formula & symmetry & system & functional & result & experiment \\
\hline
Au3Pd4Ta & I4/mmm & - & PET-OMat-S (machine-learned potential) & enthalpy of formation -0.3 eV atom⁻¹ & - \\
C10H12Br2CuN4O2 & P-1 & - & r2SCAN+D3(BJ)-ATM & V/N 11 Å³ per atom & volume 10.84 Å³/atom (123 K, diffraction) \\
α-NbO2 & I41/a & +1% biaxial strain in the (001) plane & revTPSS & theoretical band gap Eg 0.3 eV & unstrained NbO2 (I41/a): band gap 0.88 eV \\
AlLu3O6 & R3 & at 9 GPa & r²SCAN & unit-cell parameter a 5.384 angstrom; cell parameter along the c axis 13.79 angstrom; mass density 9.323 g cm⁻³; average nearest-neighbor distance ⟨dNN⟩ 1.983 angstrom; mean distance d_avg of the 6 nearest atoms from the Lu site 2.216 angstrom & - \\